Simulation summary

## Au2Cu3InSn6 (R-3, No. 148)
DFT-HSE06 results
density of states within about 0.4 eV of the Fermi energy: 0.331 states/eV per atom

## B19 TiAu martensite
DFT-r2SCAN results
density of states within about 0.4 eV of the Fermi energy: 0.751 states/eV per atom
spin polarization near the Fermi level: 19.02 %
maximum site-projected spin moment: 0.974 μ_B
experimental value: ordered moment 0.15 μB (for Ti, at 2 K, by neutron diffraction, on a polycrystal)

## TaWS2Se2 (P3m1), neutral Ta vacancy, 24-atom cell
r2SCAN+rVV10 results
density of states within about 0.4 eV of the Fermi energy: 0.248 states/eV per atom

## Si6C (I-4m2, No. 119), Si-site Ge (site 4 of 7), 8.33% Ge
TASK results
density of states within about 0.4 eV of the Fermi energy: 0.022 states/eV per atom